compound; symmetry; system; method; remark; mean atomic volume [Å3/atom]; experiment
AlN; -; +2.4% biaxial strain in the (0001) plane; MEAM (force field); -; 10.6; unstrained AlN (P63mc): volume = 10.43 Å³/atom (diffraction)
Ga₄NAs₃; P4̄3m; -; vdW-DF2; -; 22.6; -
alpha-B₆O; -; -2% biaxial strain in the (0001) plane; LAK; -; 7.1; unstrained B6O (R-3m): volume = 7.37 Å³/atom (diffraction)
BN; F-43m; at 4 GPa; PBE; -; 5.9; BN (F-43m) at ambient pressure: volume = 5.91 Å³/atom (diffraction)
PtZn; P6̄m2; -; r2SCAN; -; 14.5; PtZn (P4/mmm): volume = 14.40 Å³/atom (diffraction)
AlB2-type TaB2; P6/mmm; -; SCAN; -; 9.0; volume = 8.81 Å³/atom (diffraction)
B₂NAs; P4̄m2; -3% uniaxial strain along [110]; revPBE; -; 9.6; -
FeNbAs; F4̄3m; -; PBEsol; -; 14.9; -
Ag; -; -; LDA; -; 16.0; volume = 16.87 Å³/atom (diffraction)
Sr; Im3̄m; -; CHGNet 0.3.0 (machine-learned potential); -; 54.0; Sr (Fm-3m): volume = 56.32 Å³/atom (diffraction)
sulvanite Cu3NbSe4; P-43m; -; PBEsol; -; 21.9; -
CuAu-ordered AlGaAs₂; P4̄m2; +2.4% biaxial strain in the (110) plane; rev-vdW-DF2; -; 23.9; -
TlBiS2; R-3m; at 6 GPa; PET-OMAD-S (machine-learned potential); -; 23.4; TlBiS2 (R-3m) at ambient pressure: volume = 26.59 Å³/atom (295 K, diffraction)
Au₂PtSc₃; P3̄m1; -; PBEsol; -; 18.4; -
AlPN2; P-4m2; -; PBEsol; -; 10.7; -
alpha2-AlTi₃; -; -; MACE-MPA-0 (machine-learned potential); -; 16.6; volume = 16.72 Å³/atom (300 K, diffraction)
AlAs; -; -0.75% biaxial strain in the (001) plane; GFN1-xTB (tight binding); -; 21.6; unstrained AlAs (F-43m): volume = 22.67 Å³/atom (diffraction)
PdAg₃; Pm3̄m; -; PET-OMAD-S (machine-learned potential); -; 16.0; -
LiKSe; P4/nmm; -0.75% biaxial strain in the (110) plane; PET-MAD-S 1.6 (machine-learned potential); -; 24.2; unstrained LiKSe (P4/nmm): volume = 24.62 Å³/atom (diffraction)
WTaHf₂N₂; P4mm; -; PBEsol; -; 14.0; -
TiC₂; P6/mmm; -; PET-OMat-S (machine-learned potential); doubtful: it relaxed to a cell whose proportions differ from the given one's by over 8%; 8.5; -
ZrTiN2; R-3m; -; PET-OMAD-S (machine-learned potential); -; 10.5; -
ScYN2; R3m; -; PBEsol; -; 16.0; -
Ti₂TaC₃; P3̄m1; -; r2SCAN; -; 10.5; -
zinc blende SiC; -; +2% uniaxial strain along [110]; PBE+D3(BJ); -; 10.4; unstrained SiC (F-43m): volume = 10.35 Å³/atom (diffraction)
zinc blende BeSe; -; +2.4% uniaxial strain along [110]; PBEsol; -; 17.1; -
B2 AlRu; -; -2% biaxial strain in the (001) plane; PBEsol; -; 12.9; unstrained AlRu (Pm-3m): volume = 13.39 Å³/atom (diffraction)
BaSb₂O₆; P3̄1m; -; PBE; -; 16.5; volume = 15.59 Å³/atom (294 K, diffraction)
Al₅Cu; P4/mmm; -; SevenNet-l3i5 (machine-learned potential); -; 15.5; -
ZnSe; -; -; PET-OMat-S+D3(BJ) (machine-learned potential); -; 22.7; volume = 22.76 Å³/atom (diffraction)
parascandolaite (MgKF₃); -; -; WC; -; 12.7; volume = 12.70 Å³/atom (diffraction)
B3 ZnO; -; -; r2SCAN+rVV10; -; 11.8; ZnO (P63mc): volume = 11.90 Å³/atom (293 K, diffraction)